First-principles data

Compound; Space group; Case; Functional; Result; lab value
Sr2Mn3Sb2O2; I4/mmm; no spin; r2SCAN meta-GGA; "lattice constant a 3.797 Å; lattice constant c 22.49 Å; density 6.302 g/cm³; mean distance to the nearest neighbour 2.340 Å"; Sr2Mn3Sb2O2 (I4/mmm): a = 4.262 Å
Sc3C2; R-3m; at 15 GPa; r2SCAN meta-GGA; "lattice constant a 3.245 Å; lattice constant c 23.88 Å; density 3.634 g/cm³; mean distance to the nearest neighbour 2.186 Å; shortest distance from C to its first shell of neighbours 2.146 Å; longest distance from C to its first shell of neighbours 2.347 Å"; -